Calculated properties

Q: What does DFT-LDA give for YAu2Al (Fm-3m)?
A: The heat of formation is -0.76 eV atom⁻¹.

Q: What does DFT-LDA give for YOI (R-3m)?
A: The conduction-band effective mass is 1.27 mₑ.

Q: What does vdW-DF-C09 give for rock-salt RbF (Fm-3m) (+1% uniaxial strain along [001])?
A: The theoretical band gap E_g is 5.71 eV.
As measured, unstrained RbF (rock salt, Fm-3m) has a band gap of 10.3 eV (mostly low-temperature values).

Task: estimate the PET-OMat-S (machine-learned potential) result for PbCd2Se3 (P2_1/m) (remark: without LO-TO splitting).
Answer: highest Γ-point phonon frequency 196 1/cm

Task: estimate the HSE result for Al3NbO7 (Pnma) (remark: doubtful: the cell is unstable against strain in DFT).
Answer: bulk modulus 61 GPa

Task: estimate the r²SCAN result for D0a MoNi3 (+0.8% biaxial strain parallel to (001)).
Answer: volume 11.7 Å^3/atom
In experiments on unstrained MoNi3 (Pmmn), the volume is 11.90 Å³/atom (diffraction).

Task: estimate the r²SCAN result for Ir8Fe (I4/mmm).
Answer: bulk modulus 342 GPa

Task: estimate the SevenNet-l3i5 (machine-learned potential) result for Ti2Fe (Fd-3m).
Answer: heat of formation -0.28 eV atom⁻¹

Q: What does rSCAN give for ordered Mg0.4Hg0.6S (I-4m2)?
A: The volume is 24.6 Å^3/atom.

Task: estimate the GGA-PBEsol result for HfZr2Ni4Ge4 (Immm) (ε_[100] = +1%, uniaxial).
Answer: D(E) averaged from about 0.4 eV below to about 0.4 eV above E_F 0.435 states/eV per atom, strain energy 1.032 meV/atom and uniaxial stress σ (positive in tension) 2.240 GPa

Task: estimate the GGA-PBEsol result for Ba6MoWO12 (R-3) (-1% biaxial strain parallel to (10-10)) (remark: doubtful).
Answer: conduction-band effective mass 1.57 mₑ

Q: What does PET-OMAD-S (machine-learned potential) give for Mg3ZnSe2Te2 (Pmm2)?
A: The heat of formation is -0.87 eV atom⁻¹.

Task: estimate the HSE12s result for VSn3S7Se (P3m1).
Answer: magnetization M 0.08 μB/atom

Task: estimate the AM05 result for V2RhPt (P4/mmm) (remark: doubtful: it includes the strain energy of another functional's geometry).
Answer: heat of formation -0.48 eV atom⁻¹

Task: estimate the PBEsol+D3 result for MgGeP2 (I-42d) (+3% biaxial strain in the (001) plane).
Answer: hole conductivity effective mass (directional harmonic mean) 0.263 mₑ, strain energy 7.179 meV/atom and avg. in-plane stress (+ = tension) 1.725 GPa

Task: estimate the PET-OMat-S (machine-learned potential) result for Ta3Ru (Pm-3n).
Answer: G_Hill 84.39 GPa, polycrystalline Young's modulus (Hill) 223.8 GPa, elastic constant C11 373.0 GPa, elastic constant C12 135.1 GPa, elastic constant C44 66.89 GPa and Voigt-Reuss-Hill Poisson ratio ν_VRH 0.326

Q: What does PBEsol+D3(BJ) give for CB4Cl6O (R3m) (strained +3% in shear between [0001] and [11-20]) (remark: doubtful)?
A: The hole conductivity effective mass (directional harmonic mean) is 4.188 mₑ.

Q: What does r²SCAN+SOC give for tetragonal scheelite BiVO4 (I41/a) (+1.6% biaxial strain in the (001) plane)?
A: The volume is 12.9 Å^3/atom.
Experimentally, unstrained BiVO4 (Pbcn) has a volume of 13.44 Å³/atom (diffraction).

Task: estimate the MACE-MPA-0 (machine-learned potential) result for Lu4AsSb2Bi (P2/m) (remark: without LO-TO splitting).
Answer: highest Γ-point phonon frequency 155 1/cm

Task: estimate the PBEsol+DMFT result for Ir2Co2PdAl5 (C2/m).
Answer: maximum long-time d-shell magnetic moment in the paramagnetic phase 0.416 μB, maximum equal-time d-shell moment 1.379 μB and mass enhancement m*/m 1.542

Q: What does WC give for SiPd2 (I4/mmm)?
A: The D(E) averaged from about 0.2 eV below to about 0.2 eV above E_F is 0.353 states/eV per atom.

Task: estimate the r²SCAN+rVV10+SOC result for YScCTe (P6_3mc).
Answer: D(E) averaged from about 0.2 eV below to about 0.2 eV above E_F 0.172 states/eV per atom

Task: estimate the r²SCAN result for Ca2AgAuAs2 (P-6m2).
Answer: D(E) averaged from about 0.4 eV below to about 0.4 eV above E_F 0.053 states/eV per atom

Q: What does r²SCAN+rVV10 give for CuAl2-type Cr2B (-2% biaxial strain parallel to (001))?
A: The volume is 9.0 Å^3/atom.
Measurements on unstrained Cr2B (I4/mcm) find a volume of 9.67 Å³/atom (diffraction).